First-principles data

[DFT (r2SCAN)] orthorhombic Ti₄Pt₄Pb₃Si (Pmm2, #25) (remark: without LO-TO splitting): highest phonon wavenumber at q = 0 (without LO–TO splitting) = 326 cm-1
[PET-OMAD-S (machine-learned potential)] monoclinic BaAuO₂ (C2/m, #12): bulk modulus = 80 GPa
[DFT (r2SCAN)] triclinic Hg₂SiSe₂S₂ (P1, #1): volume per atom = 25.0 Å³ per atom
[PET-MAD-S 1.6 (machine-learned potential)] rhombohedral Al₇P₂As₃Sb₂ (R3m, #160), ε_biax = -1.5% in the (101̄0) plane: volume per atom = 23.5 Å³ per atom
[hybrid DFT (HSE06)] Y2AlSi2 (Immm), +0.5% biaxial strain in the (001) plane: volume per atom = 20.4 Å³ per atom [observed: unstrained Y2AlSi2 (Immm): volume = 20.17 Å³/atom (diffraction)]
[DFT-PBEsol] rhombohedral ordered Cd₀.₂Hg₀.₄Zn₀.₄Te (R3m, #160): lowest zone-center optical phonon frequency (negative if imaginary) = 18.25 cm-1
[HISS] cubic CoPt₃Si₈ (Pm3̄m, #221): volume per atom = 14.6 Å³ per atom
[PBEsol+SOC] Ag2Te2Se (C2/m), +3.6% shear strain between [100] and [010]: density of electronic states g(E) within roughly 0.2 eV on either side of the Fermi level = 0.522 states/eV per atom
[DFT-PBEsol] rhombohedral Ag₂TiCl₆ (R3̄, #148), in the Ag₂ZrCl₆ lattice: lowest zone-center optical phonon frequency (negative if imaginary) = 34.54 cm-1, mean high-frequency relative permittivity = 5.567, direction-averaged n(0) = 2.360
[SevenNet-l3i5 (machine-learned potential)] Sr2CuZnO4 (P4/mmm): volume per atom = 16.4 Å³ per atom
[DFT-PBEsol] CsBaHgSb (F-43m): lowest zone-center optical phonon frequency (negative if imaginary) = 38.07 cm-1, extraordinary minus ordinary refractive index = 0.000
[MS2] wurtzite indium nitride, uniaxial [11̄00] strain of +3%: E_strained − E_unstrained = 6.756 meV/atom, tension-positive uniaxial stress = 4.758 GPa
[DFT (r2SCAN)] hexagonal BaPtS (P6₃/mmc, #194): volume per atom = 23.7 Å³ per atom
[r2SCAN+rVV10] TaNbRh2In (Cmcm) (remark: doubtful: it includes the strain energy of another functional's geometry): energy of mixing ΔE_mix (reference states: Ta₂Rh₂In and Nb₂Rh₂In, both in space group I4/mmm) = 3.527 meV/atom
[DFT (LDA)] cubic barium aluminum niobate (Fm3̄m, #225): largest normal-mode wavenumber at the simulation cell's Brillouin-zone center = 769.7 cm-1, Hill-averaged Poisson ratio = 0.249, longitudinal acoustic velocity (polycrystalline average) = 7.117 km s⁻¹, aggregate shear-wave velocity VS = 4.114 km s⁻¹, Debye characteristic temperature from elastic data = 590.3 K
[MS0] trigonal WTiC₂ (P31m, #157): density of electronic states g(E) within roughly 0.4 eV on either side of the Fermi level = 0.409 states/eV per atom
[PET-OMAD-S (machine-learned potential)] tetragonal ZnNbPt₂ (P4/mmm, #123) (remark: without LO-TO splitting): highest phonon wavenumber at q = 0 (without LO–TO splitting) = 222 cm-1
[DFT (r2SCAN)] ScInY2N4 (Cm): effective mass of electrons = 0.39 mₑ
[DFT-PBEsol] monoclinic nickel tungstate (P2/c, #13), ε_biax = +0.75% in the (010) plane (remark: not the ground state): magnetization M = 0.33 μB per atom
[DFT-PBEsol] ScGaAlN3 (Imm2): bulk modulus = 227 GPa
[hybrid DFT (HSE06)] orthorhombic Zn₂OS (Pmmn, #59): E_f = -1.01 eV per atom
[DFT (LDA)] InBiO2 (P63/mmc): volume per atom = 16.5 Å³ per atom
[PET-OMat-S (machine-learned potential)] Rh2Cu3 (I4/mmm), at 4 GPa: lowest zone-center optical phonon frequency (negative if imaginary) = 97.93 cm-1
[DFT-PBEsol] Sr2NiCu (R3m): E_f = -0.05 eV per atom
[DFT (r2SCAN)] rhombohedral ordered Mg₀.₇₅Zn₀.₂₅Se (R3̄m, #166), at 10 GPa: theoretical energy gap = 1.51 eV
[hybrid DFT (HSE06)] Ca3CoC4 (C2/m), +1% biaxial strain in the (100) plane, other dimensions held: theoretical energy gap = 0.00 eV
[DFT (r2SCAN)] orthorhombic AgAuSn₈ (C222, #21), ε_biax = +1% in the (100) plane (remark: doubtful): E_strained − E_unstrained = 1.493 meV/atom
[DFT (r2SCAN)] monoclinic KTlIn₂Cl₄ (P2/m, #10): density ρ = 3.927 g/cm^3, ⟨dNN⟩ = 3.169 Å, a = 7.818 Å, lattice constant b = 4.498 Å, c-axis lattice parameter = 7.833 Å, interaxial angle β in the conventional cell = 109.3 deg
[PET-OMat-S (machine-learned potential)] hexagonal TaNiP (P6₃/mmc, #194) (remark: without LO-TO splitting): highest phonon wavenumber at q = 0 (without LO–TO splitting) = 487 cm-1
[PET-OMat-S (machine-learned potential)] hexagonal CaAg₃Ga₂ (P6/mmm, #191): E_f = -0.25 eV per atom
[TM] BeCdSe2 (C2): volume per atom = 22.1 Å³ per atom
[SevenNet-0+D3(BJ) (machine-learned potential)] monoclinic AgSe₂O₅ (C2/c, #15): Voigt–Reuss–Hill shear modulus = 9.14 GPa, E_Hill = 23.29 GPa, Hill-averaged Poisson ratio = 0.274